Computed values

CaRh2Si2 (I4/mmm); DFT-r2SCAN; a-axis lattice constant 4.074 angstrom; cell length c 10.00 angstrom; density ρ 6.040 g/cm³; average nearest-neighbor distance ⟨dNN⟩ 2.532 angstrom; smallest interatomic separation 2.377 angstrom; vs measured: a = 4.069, c = 9.984 Å (293 K, powder XRD)
SnZnS2 (Cm), atomically thin sheet, 1 layer thick; r²SCAN+D3(BJ); ΔHf -0.5 eV/atom
Hf4Cu4Ge2Si2BiSb3 (Fmm2); PET-OMat-S (machine-learned potential); transverse sound velocity vt of the polycrystalline aggregate 1.949 km s⁻¹; Debye temperature from elastic constants 245.2 K
CsRbCa2As2 (P4mm); r²SCAN-L; photon energy at which the absorption coefficient reaches 10 μm⁻¹ 2.367 eV; R(589 nm) 26.77 %; optical constant n at 589 nm 3.131; optical extinction coefficient at a wavelength of 589 nm 0.188; optical constant n at 193 nm 0.998; optical extinction coefficient at a wavelength of 193 nm 1.194
CaPtIn5 (P4/mmm), Ge atom occupying an In lattice site (GeIn) (11-fold site), substitution level 1/20; r²SCAN+SOC (remark: doubtful: it includes the strain energy of another functional's geometry); substitution energy 0.6 eV
Mg2CdZn2S5 (I-4m2); DFT-PBEsol; harmonic mean of the directional hole effective masses 0.497 m₀; polycrystalline shear modulus in the Voigt-Reuss-Hill approximation 22.55 GPa; Young's modulus (Voigt–Reuss–Hill average) 60.73 GPa; elastic stiffness coefficient c11 104.9 GPa; elastic stiffness coefficient c12 35.11 GPa
MgHgZn2Te4 (I-4), Ga atom occupying a Zn lattice site (GaZn) (site 1 of 2), substitution level 1/8; DFT-PBEsol (remark: doubtful); total magnetization of the cell 0.243 Bohr magnetons; maximum atom-resolved spin moment 0.044 Bohr magnetons
MgBeSe2 (010) surface (Cm), slab thickness = 3.8 Å; PET-MAD-S 1.6+D3(BJ) (machine-learned potential); surface energy σ 0.5 J m-2